{"formula": "Sn₂SiGeO₈", "sg": "Pmmn", "xc": "r2SCAN meta-GGA", "atomic volume [Å³/atom]": 10}
{"formula": "beta-Ga₂O₃", "case": "under uniaxial strain of +2% in the [010] direction", "measured": "unstrained Ga2O3 (β, C2/m): smallest direct gap = 4.9 eV (ARPES)", "xc": "HSE06@PBE", "computed direct band gap [eV]": 3.552}
{"formula": "WP", "sg": "P63mc", "measured": "WP (Pnma): volume = 14.39 Å³/atom (diffraction)", "xc": "DFT (PBEsol)", "atomic volume [Å³/atom]": 16}
{"formula": "WNbS3Se", "case": "sheet, -0.75% uniaxial strain in its plane, at right angles to a shortest lattice vector", "xc": "DFT-LDA", "N(E) within ~0.2 eV of EF [states/eV per atom]": 0.533}
{"formula": "Cd₄Co₄YLaAs₄", "sg": "Pm", "xc": "DFT (PBEsol)", "formation enthalpy [eV atom⁻¹]": -0.3}
{"formula": "marcasite FeS₂", "case": "under uniaxial strain of -0.8% in the [001] direction", "xc": "GW (G0W0@PBE)", "remark": "doubtful: the k-points may have missed a band edge, or a crossing of bands", "computed direct band gap [eV]": 1.276}
{"formula": "SnSi3Ge4", "sg": "Amm2", "case": "+2.4% biaxial strain in the (001) plane", "xc": "GFN1-xTB (tight binding)", "atomic volume [Å³/atom]": 25}
{"formula": "Ni₃CoSi₈", "sg": "C2/m", "case": "ε_biax = +1.5% in the (010) plane", "xc": "GFN1-xTB (tight binding)", "atomic volume [Å³/atom]": 15}
{"formula": "AlCuPt₆", "sg": "P4/mmm", "xc": "EAM (force field)", "elastic stiffness constant C44 [GPa]": 86.09, "Hill-averaged Poisson ratio": 0.377, "polycrystalline longitudinal sound velocity [km s⁻¹]": 4.355, "shear sound speed (polycrystalline) [km s⁻¹]": 1.935, "elastic-constant Debye temperature TD [K]": 266.8}
{"formula": "InGaAs2", "sg": "P3m1", "xc": "PET-OMat-S (machine-learned potential)", "remark": "without LO-TO splitting", "maximum zone-center phonon frequency (no LO-TO splitting) [cm⁻¹]": 229}
{"formula": "TaNbAsP", "sg": "Imm2", "case": "-3.6% biaxial strain in the (010) plane", "xc": "PET-OMAD-S (machine-learned potential)", "atomic volume [Å³/atom]": 16}
{"formula": "ZrZn₂SiO₆", "sg": "R3", "xc": "MACE-MPA-0 (machine-learned potential)", "isotropic shear modulus μ (Hill approximation) [GPa]": 88.20, "VRH-averaged elastic modulus E [GPa]": 228.6, "elastic stiffness constant C11 [GPa]": 370.6, "elastic stiffness constant C12 [GPa]": 162.4, "elastic stiffness constant C13 [GPa]": 121.0, "elastic stiffness constant C33 [GPa]": 212.3}
{"formula": "ordered Ga₀.₅Al₀.₅N", "sg": "Cm", "xc": "MACE-MPA-0+D3(BJ) (machine-learned potential)", "formation enthalpy [eV atom⁻¹]": -1.1}
{"formula": "Al₃Nb₃C₅", "sg": "P6₃/mmc", "xc": "r2SCAN meta-GGA", "atomic volume [Å³/atom]": 11}
{"formula": "Co₈AlW₂Ti", "sg": "P3m1", "xc": "DFT (PBEsol)", "crystal density [g cm⁻³]": 10.84, "avg. NN distance rNN [Å]": 2.414, "cell length a [Å]": 4.638, "c lattice constant [Å]": 7.516, "mean W-site bond distance (CN = 16) [Å]": 2.737}
{"formula": "Cu₃Ni₂", "sg": "C2/m", "case": "ε_biax = -0.75% in the (100) plane", "xc": "EAM (force field)", "E_strain [meV per atom]": 1.075, "mean in-plane stress (negative in compression) [GPa]": -2.011}